Calculated properties

crystal	symmetry	case	experimental value	theory	result
Li2PtGa	F-43m	-	-	PBEsol	density of states within about 0.2 eV of the Fermi level 0.337 states/eV per atom; mean Fermi velocity 8.682 10⁵ m/s
zinc-blende GaSb	-	+3% biaxial (001) strain at constant perpendicular cell length	unstrained GaSb (zincblende, F-43m): band gap 0.7 eV (300 K)	PBE	calculated band gap 0.00 eV
orthorhombic Li2MnF4	Cmmm	(001) in-plane biaxial strain of +1%	-	PBEsol	net magnetic moment 0.71 μB per atom
orthorhombic BeSiCO	I212121	-	-	AM05	calculated band gap 1.24 eV